Simulation summary

According to DFT (PBEsol), the (1 0 0) surface plane of Mg₂N₄SiSn in I4̄, tetragonal (11.8 Å film) has a CBM depth below vacuum of 5.08 eV. According to rev-vdW-DF2, the (0 1 0) surface plane of orthorhombic magnesium silicon nitride (6.5 Å film) has a CBM depth below vacuum of 3.04 eV. At the DFT (PBE) level, a film with its surfaces parallel to the (110) planes of molybdenum (Mo) (about 9 Å thick, with Ta for the outermost Mo) shows an E_vac − E_F of 4.77 eV. At the DFT (PBE) level, a neutral B interstitial (Bᵢ) in L12 InMg₃ in Pm3̄m, cubic (32-atom cell) shows a D(E) averaged from about 0.4 eV below to about 0.4 eV above E_F of 0.355 states/eV per atom. According to DFT-LDA, a sheet of alpha-GeSe in Pnma (4 layers) has a CBM depth below vacuum of 4.00 eV. Experimentally, GeSe (Pnma) has an electron affinity of 4.27 eV (ionisation energy less the band gap). At the RPBE level, the (100) surface of HfWTe8 in P422 (19.8 Å film) shows a surface energy γ of 0.10 J/m^2. At the PET-MAD-S 1.6 (machine-learned potential) level, a neutral Cu vacancy (8-fold site) in CaCu5 in P6/mmm (36-atom cell, Cu-rich) shows an E_form of 1.23 eV. According to AM05, kotulskite (palladium monotelluride) in P6₃/mmc, hexagonal has a D(E) averaged from about 0.4 eV below to about 0.4 eV above E_F of 0.500 states/eV per atom.